{"compound": "rhombohedral MnAgF₃", "space_group": "R3m, rhombohedral", "method": "r2SCAN+U", "average volume per atom [Å³/atom]": 15}
{"compound": "hexagonal BePt₂Ti", "space_group": "P6₃/mmc, hexagonal", "method": "r2SCAN", "average volume per atom [Å³/atom]": 14}
{"compound": "orthorhombic Pd₂YGe", "space_group": "Pnma, orthorhombic", "method": "r2SCAN", "average volume per atom [Å³/atom]": 18}
{"compound": "hexagonal In₇Si₈O₁₆Se₇", "space_group": "P6̄, hexagonal", "method": "r2SCAN+rVV10", "average volume per atom [Å³/atom]": 20}
{"compound": "orthorhombic TlK₅P₂S", "space_group": "Imm2, orthorhombic", "method": "r2SCAN+rVV10", "average volume per atom [Å³/atom]": 37}
{"compound": "hexagonal cupric sulfide (CuS)", "space_group": "P6₃/mmc, hexagonal", "method": "PBE", "average volume per atom [Å³/atom]": 15, "experiment": "CuS (Cmcm): volume 16.71 Å³/atom (8 K, diffraction)"}
{"compound": "triclinic AuPdCs₃O₄", "space_group": "P1, triclinic", "method": "r2SCAN+rVV10", "average volume per atom [Å³/atom]": 24}
{"compound": "rhombohedral Ta₃Ti₄N₇", "space_group": "R3, rhombohedral", "method": "r2SCAN", "average volume per atom [Å³/atom]": 10}
{"compound": "hexagonal Ga₃U₅N", "space_group": "P6₃/mcm, hexagonal", "system": "spin polarisation off", "method": "r2SCAN", "average volume per atom [Å³/atom]": 19}
{"compound": "tetragonal Zn₃Cd₅Se₄S₄", "space_group": "P4̄, tetragonal", "method": "r2SCAN", "average volume per atom [Å³/atom]": 25}
{"compound": "tetragonal ordered In₀.₂Al₀.₈Sb", "space_group": "I4̄, tetragonal", "method": "r2SCAN", "average volume per atom [Å³/atom]": 30}
{"compound": "monoclinic TiNaRbO₃", "space_group": "C2/c, monoclinic", "method": "r2SCAN", "average volume per atom [Å³/atom]": 15}
{"compound": "KV3O5", "space_group": "P1", "method": "r2SCAN+U", "average volume per atom [Å³/atom]": 12}
{"compound": "monoclinic IrHgTe₂Cl", "space_group": "Pc, monoclinic", "method": "r2SCAN+rVV10", "average volume per atom [Å³/atom]": 24}
{"compound": "HfAgSn", "space_group": "F-43m", "method": "r2SCAN", "average volume per atom [Å³/atom]": 22}
{"compound": "InAlTe3", "space_group": "C2/m", "method": "vdW-DF3-opt2", "average volume per atom [Å³/atom]": 34}
{"compound": "Ta2ReRuSb2", "space_group": "I-42d", "method": "PBE", "average volume per atom [Å³/atom]": 20}
{"compound": "KSc2PS2", "space_group": "R-3m", "method": "r2SCAN+rVV10", "average volume per atom [Å³/atom]": 22}
{"compound": "wurtzite magnesium telluride", "method": "r2SCAN", "average volume per atom [Å³/atom]": 34, "experiment": "volume 33.00 Å³/atom (diffraction)"}
{"compound": "tetragonal Sn₄CoMn", "space_group": "I422, tetragonal", "method": "r2SCAN", "average volume per atom [Å³/atom]": 19}
{"compound": "rhombohedral ordered FeTe₁.₅Se₀.₅", "space_group": "R3̄, rhombohedral", "method": "r2SCAN", "average volume per atom [Å³/atom]": 22}
{"compound": "Ba2AlRuO6", "space_group": "P-3m1", "method": "r2SCAN", "average volume per atom [Å³/atom]": 13}
{"compound": "cubic CoEuO₃", "space_group": "Pm3̄m, cubic", "method": "PBE", "average volume per atom [Å³/atom]": 11}
{"compound": "rhombohedral BiAlB₂O₆", "space_group": "R3̄, rhombohedral", "method": "r2SCAN", "average volume per atom [Å³/atom]": 10}